Simulation summary

La3Si6N11 (space group P4bm)
functional: DD-r2SCANH with spin-orbit coupling
excess of the least direct gap over the band gap by DD-r2SCANH: 0.00 eV

GdAg8In7Te12Se4 (space group P1, no. 1)
functional: r2SCAN+rVV10
density: 5.91 g/cm³
energy above competing phases: 62 meV/atom
cohesive energy: 3.21 eV/atom

Li4Mn2V3Sb3O16 (space group Cm, no. 8)
functional: r2SCAN+U
largest atomic moment: 4.22 μB
magnetisation: 0.00 T
lead of parallel spins over the best other order: -7 meV per magnetic atom

SrNi2Al3 (space group Cmcm, no. 63)
functional: r²SCAN
spin polarisation of the current, negative for the minority spin: 0.00 %
lowest plasma frequency of any direction: 3.27 eV
highest plasma frequency of any direction: 3.52 eV
resistivity times mean free path: 20.0 10⁻¹⁶ Ω m²
resistivity times mean free path, along the best axis: 15.5 10⁻¹⁶ Ω m²
resistivity times mean free path, along the worst axis: 23.9 10⁻¹⁶ Ω m²

CdGe2O5 (space group P-1, no. 2)
functional: r²SCAN
formation energy: -1.7 eV/atom

HfSi2O6 (space group C2/c, no. 15)
functional: r²SCAN
volume: 13 Å³/atom

CsNaSe (space group P4/nmm, no. 129)
functional: r2SCAN+rVV10
volume: 33 Å³/atom
experiment: volume = 33.56 Å³/atom (diffraction)

Mg2UN3 (space group C2/m, no. 12)
functional: r²SCAN
net magnetic moment: 0.0 μB/atom

Ti3Mo2 (space group R-3m)
functional: r²SCAN
calculated band gap: 0.0 eV

Ti2V5W5Cd6 (space group P4mm)
functional: r²SCAN
net magnetic moment: 0.0 μB/atom

Be3SiPS2Br3 (space group I212121)
functional: r2SCAN+rVV10
bulk modulus: 47 GPa

Ra2P (112) (space group I-42d, no. 122)
functional: r2SCAN+D4
surface energy: 0.4 J/m2

Hf2GeTe2 (space group R-3m, no. 166)
functional: r2SCAN+D4
net magnetic moment: 0.0 μB/atom

Nb3Ni6Al2 (321) (space group Im-3m, no. 229), no spin
functional: r²SCAN
surface energy: 2.5 J/m2

Lu3Bi2O5Cl5 (001) (space group P21/m, no. 11)
functional: r²SCAN
surface energy: 0.0 J/m2

Co11Ga (space group P-3m1, no. 164), double counting: fixed, kelvin: 600
functional: r2SCAN+DMFT at 600 K with a fixed double counting, paramagnetic
paramagnet's gap by DMFT: 0.0 eV